Formula; Space group; Case; Functional; Remark; Result; lab value
tetragonal CuAuSn; I4/mmm, #139; +1% biaxial strain in the (001) plane; r2SCAN; -; cell volume per atom 18.2 Å3/atom; -
hexagonal Ti2InN; P63/mmc, #194; -; PBEsol; -; cell volume per atom 14.0 Å3/atom; -
orthorhombic Zr2CrTi2Mn; Cmcm, #63; -; LDA; doubtful: it includes the strain energy of another functional's geometry; formation energy per atom -0.07 eV/atom; -
hexagonal SbSeCl; P63mc, #186; -; rev-vdW-DF2; -; "Voigt–Reuss–Hill shear modulus 13.81 GPa; aggregate Young's modulus Y (VRH) 35.00 GPa; C11 59.44 GPa; C12 22.43 GPa; C13 13.43 GPa"; -
tetragonal TaPt6Sn; P4/mmm, #123; on the lattice of TaPt6Ga; HSE06; -; "C33 418.5 GPa; C44 114.0 GPa; ν_VRH 0.343; isotropic aggregate VP 4.739 km/s; aggregate shear-wave velocity VS 2.315 km/s; ΘD (elastic) 312.3 K"; -
orthorhombic SrCdF4; Cmcm, #63; -; HSE06; -; computed direct gap Eg,dir 5.595 eV; -
trigonal Mn4TaNbO9; P3c1, #158; -; PBEsol; -; cell volume per atom 11.4 Å3/atom; -
monoclinic Ba3Bi2As4; C2/c, #15; -; PET-OMAD-S+D3(BJ) (machine-learned potential); -; formation energy per atom -0.68 eV/atom; -
tetragonal Ba5In; P4/mmm, #123; +2% uniaxial strain along [100]; LDA; -; DOS near EF (about ±0.2 eV) 1.283 states/eV per atom; -
tetragonal Ag3CuS2; I41/a, #88; +0.8% biaxial strain in the (001) plane; SevenNet-0 (machine-learned potential); -; cell volume per atom 20.6 Å3/atom; unstrained Ag3CuS2 (I41/amd): volume 18.41 Å³/atom (diffraction)
tetragonal Ru6AlSi; P4/mmm, #123; -; PET-OMat-S (machine-learned potential); -; cell volume per atom 13.8 Å3/atom; -
ScBi2SeS3Cl; Cm; -; PET-OMat-S+D3(BJ) (machine-learned potential); doubtful: it relaxed to a cell whose proportions differ from the given one's by over 8%; cell volume per atom 23.0 Å3/atom; -
orthorhombic Mo2Co2Al; Immm, #71; -; r2SCAN; -; DOS near EF (about ±0.2 eV) 0.966 states/eV per atom; -
trigonal Zr2Ni4GaSb; P-3m1, #164; +2% uniaxial strain along [1-100]; MACE-MPA-0 (machine-learned potential); -; "E_strain 3.399 meV per atom; σ (uniaxial, tension positive) 3.507 GPa"; -
MoSe2; P-6m2; at 4 GPa; LDA; -; directionally averaged hole effective mass (harmonic mean) 0.988 m_e; MoSe2 (P63/mmc): hole mass 0.6 m_e (monolayer, 80 K, micro-ARPES)
trigonal NbMn8Co3; P3m1, #156; -; SevenNet-l3i5 (machine-learned potential); -; bulk modulus B0 171 GPa; -